DFT results

Crystal, Symmetry, Case, experiment, Theory, Remark, Result
TiCrSe2, P-31m, -, -, PBEsol, doubtful: the cell and its end members may not have kept one structure, mixing energy relative to TiSe and CrSe in the P63/mmc structure 32.97 meV per atom
β-beryllia, -, -, volume = 6.97 Å³/atom (diffraction), PET-MAD-S 1.6 (machine-learned potential), -, cell volume per atom 7.1 Å3/atom
ordered Ag₂ZnIn₀.₅Ga₀.₅, Cmmm, -, -, rev-vdW-DF2, -, electronic density of states near the Fermi level (within about 0.4 eV) 0.295 states/eV per atom
ScHfNbO₆, P3̄1c, -, -, PBEsol, -, formation energy -3.17 eV per atom
Sc₃S₂, R3̄m, -, -, HSE06, -, electronic density of states near the Fermi level (within about 0.2 eV) 0.575 states/eV per atom
Pb7S5Se2, R-3m, -, -, PET-OMAD-S (machine-learned potential), -, lowest zone-center optical phonon frequency (negative if imaginary) 24.24 cm-1
Li₂TiN₂, P3̄m1, -, -, r2SCAN+D3(BJ)-ATM, -, cell volume per atom 8.6 Å3/atom
Ba2YSbO6, R-3, -, -, WC, -, electron effective mass m* 0.41 mₑ
Sr₃TiAl₂O₉, P3̄m1, "(0001) plane strained biaxially by +1%, remaining dimensions unchanged", -, MACE-MPA-0 (machine-learned potential), -, strain-induced change in total energy 2.629 meV per atom; ⟨σ_∥⟩ (tension positive) 3.553 GPa
NbAl, Fd3̄m, same cell size and shape as WAl, -, HSE12, -, lowest zone-center optical phonon frequency (negative if imaginary) 251.6 cm-1
ZnNiGaAl, P4mm, -, -, HSE06, without LO-TO splitting, top zone-centre optical mode 352 cm-1
AlMoPt₆, P4/mmm, -, -, TPSS, -, electronic density of states near the Fermi level (within about 0.2 eV) 0.789 states/eV per atom